Simulation summary

## D022 VAl3, Ag atom occupying a vanadium lattice site, 1 in 9
r²SCAN results
a-axis length: 3.782 Å
cell length c: 8.199 Å
mean distance between the dopant and its 12 nearest neighbours: 2.800 Å
ΔV/V (per-atom volumes): 1.520 %

## C40 CrSi2, vanadium atom occupying a Cr lattice site, 1 in 9
r²SCAN results
a-axis length: 4.389 Å
cell length c: 6.304 Å
mean distance between the dopant and its 10 nearest neighbours: 2.512 Å
ΔV/V (per-atom volumes): 0.919 %

## La4GePTe2 in P2/m, No. 10
r²SCAN results
a-axis length: 7.690 Å
cell length b: 4.447 Å
cell length c: 7.896 Å

## CeTeCl in P4/nmm, No. 129
GGA-PBEsol results
a-axis length: 4.399 Å
cell length c: 8.133 Å
theoretical density: 6.396 g/cc
mean NN distance: 3.037 Å
average distance between Te and its 13 nearest neighbours: 3.563 Å

## η-Fe5Si3, Ni atom occupying a Si lattice site, 1 in 12
r²SCAN results
a-axis length: 6.725 Å
cell length c: 4.653 Å
mean distance between the dopant and its 11 nearest neighbours: 2.486 Å
ΔV/V (per-atom volumes): 0.873 %

## RbTlIn2Cl4 in P2/m, No. 10, Cs atom occupying a Rb lattice site, 1 in 4
HSE results
a-axis length: 8.044 Å
cell length b: 4.645 Å
cell length c: 8.072 Å
mean distance between the dopant and its 6 nearest neighbours: 3.468 Å
ΔV/V (per-atom volumes): 1.850 %

## LaYS3 in P21/m
HSE results
a-axis length: 7.900 Å
cell length b: 4.006 Å
cell length c: 7.938 Å

## RbO4I in I4_1/a, No. 88
HSE results
a-axis length: 6.008 Å
cell length c: 13.13 Å
theoretical density: 3.873 g/cc
mean NN distance: 1.961 Å
shortest nearest-neighbor distance: 1.760 Å
lab value: a = 5.92, c = 13.042 Å (diffraction), density 3.918 g/cm³ (289 K)